Computed values

[r²SCAN] B2 AgMg (space group Pm-3m): volume per atom = 18 A^3/atom; vs measured: volume 18.00 Å³/atom (diffraction)
[non-SCC DFTB (tight binding)] 4H-SiC (space group P63mc), started as P63mc (form 1): volume per atom = 11 A^3/atom; vs measured: SiC (R3m): volume 10.33 Å³/atom (diffraction)